{"compound": "tetragonal intermetallic RhHgPb", "space_group": "P4/mbm", "method": "PBEsol, at 300 K with vibrations", "volume at 300 K with vibrations by PBEsol [Å³ per atom]": 21.26}
{"compound": "Lu2Se3", "space_group": "Fddd", "method": "PBEsol, at 300 K with vibrations", "volume at 300 K with vibrations by PBEsol [Å³ per atom]": 26.30}
{"compound": "monoclinic Lu2O2(SO4)", "space_group": "C2/c", "method": "PBEsol, at 300 K with vibrations", "volume at 300 K with vibrations by PBEsol [Å³ per atom]": 11.27}
{"compound": "hexagonal intermetallic ScPt2Al", "space_group": "P63/mmc", "method": "PBEsol, at 300 K with vibrations", "volume at 300 K with vibrations by PBEsol [Å³ per atom]": 16.87}
{"compound": "calcite LuBO3", "method": "PBEsol, at 300 K with vibrations", "volume at 300 K with vibrations by PBEsol [Å³ per atom]": 11.27, "experiment": "volume 11.31 Å³/atom (diffraction)"}
{"compound": "hexagonal SrSO4", "space_group": "P6222", "method": "PBEsol, at 300 K with vibrations", "volume at 300 K with vibrations by PBEsol [Å³ per atom]": 16.81, "experiment": "SrSO4 (Pnma): volume 12.83 Å³/atom (diffraction)"}
{"compound": "rhombohedral Na2TaNbO6 (sodium tantalum niobium oxide)", "space_group": "R3", "method": "PBEsol, at 300 K with vibrations", "volume at 300 K with vibrations by PBEsol [Å³ per atom]": 13.07}
{"compound": "hexagonal elpasolite Cs2NaAlF6", "space_group": "R-3m", "method": "PBEsol, at 300 K with vibrations", "volume at 300 K with vibrations by PBEsol [Å³ per atom]": 16.81, "experiment": "volume 16.46 Å³/atom (diffraction)"}
{"compound": "trigonal LaTiSbO6", "space_group": "P312", "method": "PBEsol, at 300 K with vibrations", "volume at 300 K with vibrations by PBEsol [Å³ per atom]": 13.62}
{"compound": "orthorhombic MgCrO4 (magnesium chromium oxide)", "space_group": "Cmcm", "method": "PBEsol, at 300 K with vibrations", "volume at 300 K with vibrations by PBEsol [Å³ per atom]": 12.32, "experiment": "volume 11.78 Å³/atom (diffraction)"}
{"compound": "rhombohedral U4ZrC3 (uranium zirconium carbide)", "space_group": "R-3m", "method": "PBEsol, at 300 K with vibrations", "volume at 300 K with vibrations by PBEsol [Å³ per atom]": 14.91}
{"compound": "NiBe3Al2", "space_group": "Cmcm", "method": "PBEsol, at 300 K with vibrations", "volume at 300 K with vibrations by PBEsol [Å³ per atom]": 10.50}
{"compound": "orthorhombic K2NaInAs2 (potassium sodium indium arsenide)", "space_group": "Ibam", "method": "PBEsol, at 300 K with vibrations", "volume at 300 K with vibrations by PBEsol [Å³ per atom]": 29.56, "experiment": "volume 29.26 Å³/atom (diffraction)"}
{"compound": "Ba(OH)2·H2O", "space_group": "Pm", "method": "PBEsol, at 300 K with vibrations", "volume at 300 K with vibrations by PBEsol [Å³ per atom]": 10.44}
{"compound": "triclinic Ba2Al6S11 (barium aluminum sulfide)", "space_group": "P1", "method": "PBEsol, at 300 K with vibrations", "volume at 300 K with vibrations by PBEsol [Å³ per atom]": 23.07}
{"compound": "CuPS3", "space_group": "C2221", "method": "PBEsol, at 300 K with vibrations", "volume at 300 K with vibrations by PBEsol [Å³ per atom]": 19.42}
{"compound": "orthorhombic CoPS", "space_group": "Pca21", "method": "PBEsol, at 300 K with vibrations", "volume at 300 K with vibrations by PBEsol [Å³ per atom]": 12.82}
{"compound": "hexagonal MoMnP (molybdenum manganese phosphide)", "space_group": "P-62m", "method": "PBEsol, at 300 K with vibrations", "volume at 300 K with vibrations by PBEsol [Å³ per atom]": 12.13}